Formula; Symmetry; System; experiment; Theory; Remark; Result
Ni₂SbTe; P6̄m2, no. 187; -; -; r²SCAN+rVV10; -; "modulus of elasticity in shear 50 GPa; Young's modulus E 132 GPa"
Ni3GeH; Pm-3m; -; -; r²SCAN+rVV10; the magnetic order is undecided; "maximum atomic magnetic moment μ_max 0.05 μB; saturation magnetization 0.04 T; absolute spin polarisation at the Fermi level 5 %; lowest energy among non-FM spin configurations, referenced to FM 0.0 meV per magnetic atom"
zinc-blende MgO; -; -; MgO (periclase, Fm-3m): bulk modulus = 160 GPa (isothermal); DFT (r2SCAN); -; bulk modulus B0 126 GPa
BaRhIn3Sn; Pmma; (101) surface; -; DFT (r2SCAN); -; work function 3.51 eV
LaVO₄; I4₁/a, no. 88; -; LaVO4 (P21/c): bulk modulus = 106 GPa (equation of state); r²SCAN+rVV10; -; bulk modulus B0 140 GPa
Y₂CuAu; P2₁/m, no. 11; -; -; DFT (r2SCAN); -; "modulus of elasticity in shear 17 GPa; Young's modulus E 47 GPa"
BiSb3Te6; R3m; -; -; strained cells' levels (r²SCAN, without spin-orbit coupling); -; deformation potential constant E1 for electrons 3.1 eV
Zr₂FeCo₃; R3̄m, no. 166; -; -; DFT (r2SCAN); -; "maximum atomic magnetic moment μ_max 2.63 μB; saturation magnetization 0.71 T; absolute spin polarisation at the Fermi level 7 %; lowest energy among non-FM spin configurations, referenced to FM 21 meV per magnetic atom"
perovskite YCrO₃; -; -; -; Boltzmann equation in r²SCAN+U; -; "wave-like tunneling fraction of the lattice thermal conductivity at 300 K from the Boltzmann transport equation with r2SCAN+U 3.93 %; average frequency-normalised phonon broadening at 300 K from r2SCAN+U Boltzmann transport calculations 1.37 %"
PrPtSn; P6̄2m, no. 189; -; -; anisotropic Eliashberg theory in r²SCAN; -; Tc (anisotropic Eliashberg, r2SCAN) 0.0 K
Tb₂NiSi₃; P6/mmm, no. 191; -; -; DFT (r2SCAN); -; formation energy -0.91 eV per atom
CsMgPO₄; Pnma, no. 62; -; -; DFT (r2SCAN); -; magnetic moment 0.00 μ_B/atom
CdBeTe₂; I4̄2d, no. 122; -; -; DFT (r2SCAN); -; atomic volume 28.2 Å³/atom
trigonal K₂GeF₆; -; (0001) facet; -; DFT (r2SCAN); -; E_vac − E_VBM 8.32 eV
Mg3In2Se6; C2/m; temperature: 300; -; Boltzmann equation in r²SCAN; -; "average κL at 300 K (BTE, r2SCAN) 1.18 W m⁻¹ K⁻¹; lowest directional κL at 300 K (r2SCAN, phonon BTE) 1.03 W m⁻¹ K⁻¹; ratio of maximum to minimum directional lattice thermal conductivity at 300 K from the Boltzmann transport equation with the r2SCAN functional 1.33; mean phonon Γ/ω (r2SCAN, 300 K) 6.6 %; r2SCAN coherence fraction κC/(κP + κC) at 300 K 27.19 %"
SrGaAsO; P6₃mc, no. 186; temperature: 300, mass of: O, mass: 64.0; -; Boltzmann equation in r²SCAN, with O's mass set to 64; -; "r2SCAN Boltzmann-transport lattice thermal conductivity κ_lat at 300 K, averaged over x, y and z, with the mass of one element artificially changed 7.58 W m⁻¹ K⁻¹; lattice thermal conductivity along the most conductive direction at 300 K (BTE, r2SCAN, atomic mass of one element changed) 9.30 W m⁻¹ K⁻¹; lowest directional κL at 300 K (r2SCAN, phonon BTE, mass of one element altered) 4.15 W m⁻¹ K⁻¹; κL,max/κL,min at 300 K (r²SCAN, BTE, mass of one element modified) 2.24; isotopically pure average lattice thermal conductivity at 300 K (r2SCAN, BTE, one element's mass changed) 7.63 W m⁻¹ K⁻¹; r²SCAN BTE mode-averaged phonon linewidth normalized by frequency at 300 K with mass substitution on one element 0.88 %"
RbZnAuS₂; Cccm, no. 66; temperature: 300; -; Boltzmann equation in r²SCAN; -; "average κL at 300 K (BTE, r2SCAN) 0.83 W m⁻¹ K⁻¹; lattice thermal conductivity along the least conductive direction at 300 K (r2SCAN) 0.36 W m⁻¹ K⁻¹; r2SCAN anisotropy ratio (max/min) of the lattice thermal conductivity κL at 300 K 3.21; mean phonon Γ/ω (r2SCAN, 300 K) 3.5 %; ratio of coherence conductivity κc to total lattice thermal conductivity κL at 300 K (BTE with the r2SCAN functional) 12.35 %"
AgIn₃As₂Se₂; P4̄m2, no. 115; -; -; DFT (r2SCAN); -; formation energy -0.46 eV per atom
Li₇TaO₆; R3, no. 146; -; -; DFT (r2SCAN); -; ε∞ (r2SCAN) 3.23
Sr₂Au₆Ge₃; R3̄c, no. 167; -; -; DFT (r2SCAN); -; 300 K resistivity of 8-nm-wide square nanowires calculated with the r²SCAN functional 101.6 μΩ cm
HfMo₂O₆; P4₂/mnm, no. 136; -; -; DFT (r2SCAN); -; magnetic moment 0.44 μ_B/atom
SnGe₂O₆; P4₂/mnm, no. 136; temperature: 300; -; DFT (r2SCAN); -; "max. principal κL (300 K, BTE, r2SCAN) 28.07 W m⁻¹ K⁻¹; isotope-pure κph at T = 300 K, averaged over directions (BTE, r2SCAN) 25.52 W m⁻¹ K⁻¹; 4-phonon to total scattering rate ratio for heat-carrying modes (phonon BTE, r2SCAN, 300 K) 2.6 %; thermal-conductivity-weighted median phonon mean free path at 300 K from r2SCAN BTE calculations 63.9 nm; phononic thermal conductivity κph parallel to the crystallographic a axis at 300 K from the BTE at the r2SCAN level 22.60 W m⁻¹ K⁻¹; κL along b at 300 K (r2SCAN, phonon BTE) 22.60 W m⁻¹ K⁻¹"
Co₃S₈; R3̄, no. 148; -; -; r²SCAN, with independent particles; -; "film extinction coefficient at 193 nm 1.24; Re(ñ) of the film at 193 nm 1.78"
MgZnO2; P3m1; -; -; first-order quasi-harmonic phonons in HSE06 (with r²SCAN's k-mesh correction); -; "V(300 K) from first-order QHA with HSE06 11.98 Å³/atom; HSE06 share of the thermal expansion from γ > 0 modes offset by γ < 0 modes at 300 K 18 %"